First-principles data

Crystal	Space group	Case	Theory	Remark	Magnetic moment [μ_B/atom]	experimental value
Ba3VO5	I4/mcm	-	r2SCAN meta-GGA	-	0.0	-
Ni₂Pd₃VSiGe₂	Pm	+1.2% biaxial strain in the (001) plane	GGA-PBEsol	-	0.1	-
L12 TiZn3	Pm-3m	on the lattice of VZn3	GGA-PBEsol	-	0.0	-
potassium trichloridocuprate(II)	Pm3̄m	on the lattice of KCdCl3	GGA-PBE	-	0.0	-
BaMnO3	P63mc	+1.5% biaxial strain in the (0001) plane	SCAN	-	0.6	-
intermetallic VAg₃	Pm3̄m	+1% uniaxial strain along [111]	GGA-PBE	-	0.9	-
copper cobalt manganese fluoride CuCoMnF₆	P3̄1c	-	r2SCAN meta-GGA	-	0.1	-
sodium cobalt tin oxide Na₂CoSnO₄	C2/m	+1% biaxial strain in the (001) plane	r2SCAN+rVV10	-	0.4	-
ReWS₃Se	P3m1	-	GGA-PBEsol	-	0.0	-
MnZnSeS	P3m1	-1.6% biaxial strain in the (0001) plane	GGA-PBE	-	1.2	-
zinc copper oxide ZnCuO₂	P4/mmm	on the lattice of ZnCdO2	PW91	-	0.0	-
Sb₂RuFeO₆	Pmm2	-	AM05	doubtful	0.3	-
barium scandium vanadium oxide BaScV₂O₆	P1̄	-	PBE+U	-	0.3	-
barium indium cobalt oxide BaInCoO₄	P2₁2₁2₁	-	PBE+U	-	0.0	-
titanium bismuth aluminum oxide TiBiAl₂O₆	R32	-	HSE06 hybrid DFT	-	0.1	-
barium iron tungsten oxide Ba₂FeWO₆	I4/mmm	-	PBE+U	-	0.0	-
platinum cobalt tin sulfide PtCo₃SnS₂	R3̄m	+0.8% uniaxial strain along [0001]	GGA-PBEsol	-	0.4	-
intermetallic Co₁₀NiCu	P3m1	-	GGA-PBE	doubtful	1.4	-
MnSi₂O₅	C2/c	spins alternating (001) planes	r2SCAN meta-GGA	-	0.0	-
spinel GeFe₂O₄	-	-	r2SCAN meta-GGA	-	1.1	-
vanadium copper oxide VCuO₂	P6₃/mmc	at 3 GPa	PW91	-	0.5	-
AgSbV₂O₆	R3	-	TPSS	-	0.2	-
ZnNdSbO	P4/nmm	-1.5% biaxial strain in the (001) plane	DFT-LDA	-	0.8	-
cubic strontium ferrate(IV)	Pm3̄m	on the lattice of BaFeO3	PW91	-	0.7	unstrained SrFeO3 (Pm-3m): saturation moment per atom = 0.7 μB (in a saturating field, 4 K, pulsed-field magnetization along [111])